Simulation summary

- orthorhombic NbOsSi [Pnma]: r2SCAN formation energy -0.6 eV/atom
- rhombohedral LuPd2CdSb2 [R3m]: r2SCAN formation energy -0.7 eV/atom
- orthorhombic YSiB3O8 [P212121]: r2SCAN formation energy -3.0 eV/atom
- hexagonal Y3Sc3RuTe2 [P-62m]: PBE formation energy -0.8 eV/atom
- ThSbTe [Immm]: r2SCAN+rVV10 formation energy -1.2 eV/atom
- orthorhombic VReSi4 [Cmmm]: r2SCAN formation energy -0.4 eV/atom
- cubic BaAgH3 [Pm-3m]: r2SCAN formation energy -0.3 eV/atom
- Nowotny–Juza LiZnN: HSE06 formation energy -0.3 eV/atom [observed: formation enthalpy = -137 kJ/mol, or -0.475 eV/atom (powder, high-temperature oxide melt drop solution calorimetry)]
- tetragonal SnO2 [I-42d]: r2SCAN+rVV10 formation energy -1.4 eV/atom [observed: SnO2 (rutile, P42/mnm): formation enthalpy = -138.8 kcal/mol]
- KB6 [Pm-3m]: r2SCAN formation energy -0.1 eV/atom
- Zn14As2S17 [Amm2]: r2SCAN+rVV10 formation energy -0.8 eV/atom
- SnBrF [Pnma]: r2SCAN+rVV10 formation energy -1.6 eV/atom
- monoclinic Cd(IO3)2 [P21]: r2SCAN formation energy -0.6 eV/atom
- Pb2Sn2S3I2 [P-3m1]: r2SCAN+rVV10 formation energy -0.6 eV/atom
- K3Ag3P2 [R-3m]: r2SCAN formation energy -0.4 eV/atom
- cubic AuZnAl [F-43m]: r2SCAN formation energy -0.3 eV/atom
- rhombohedral CsGe4(SeH)3Se7 [R3]: r2SCAN+rVV10 formation energy -0.3 eV/atom
- tetragonal MoSiO4 [I41/a], no spin: r2SCAN formation energy -2.2 eV/atom
- hexagonal Tl3NbO4 [P63]: r2SCAN formation energy -1.7 eV/atom
- tetragonal NaGaTe2 [I4/mcm]: r2SCAN+rVV10 formation energy -0.7 eV/atom
- SnIBr [P21/c]: rev-vdW-DF2 formation energy -0.6 eV/atom
- tetragonal Mg5HgGa3Al [P4mm]: r2SCAN formation energy -0.1 eV/atom
- tetragonal AgCdVO4 [P-421m]: r2SCAN formation energy -1.7 eV/atom
- cubic Pt2MnAl [Fm-3m]: r2SCAN formation energy -0.9 eV/atom